Calculated properties

Formula; Space group; Method; Remark; Formation energy from the elements [eV/atom]; expt.
Cs2CuNiF6; P4/mmm; PBE+U; -; -2.4; -
Ce2RuAlO6; P4/mmm; SevenNet-0 (machine-learned potential); -; -2.6; -
Li2LaGa; Fm-3m; r²SCAN; -; -0.3; -
Ba2Ge3; Imm2; PBE; -; -0.5; -
Sb2SeTe2; C2/m; LDA; -; -0.1; -
Na6CSe; P-6m2; PBE; -; 0.1; -
La2HfN2S2; P-6m2; MACE-MPA-0 (machine-learned potential); -; -1.4; -
LiPtF6; R-3; PBEsol; -; -1.7; -
K2CoSe2; Ibam; PBE; "not the ground state; doubtful: it includes the strain energy of another functional's geometry"; -0.8; -
C15 ZrMn2; -; PET-OMat-S (machine-learned potential); -; -0.2; ZrMn2 (P63/mmc): formation enthalpy = -0.2301 eV/atom (high-temperature drop calorimetry)
Pb2ZrCrO6; Pmm2; PBE+U; -; -2.3; -
NbP; P63/mmc; WC; -; -0.6; -
AuAsF4; Cmmm; PBE; doubtful: it includes the strain energy of another functional's geometry; -1.3; -
Li2TaNbO6; Amm2; PBE; doubtful: it includes the strain energy of another functional's geometry; -2.5; -
Zr3HfS8; R-3m; PBEsol; -; -1.4; -
ordered PbS0.5Se0.5; P4/mmm; revTPSS; doubtful: it includes the strain energy of another functional's geometry; -0.5; -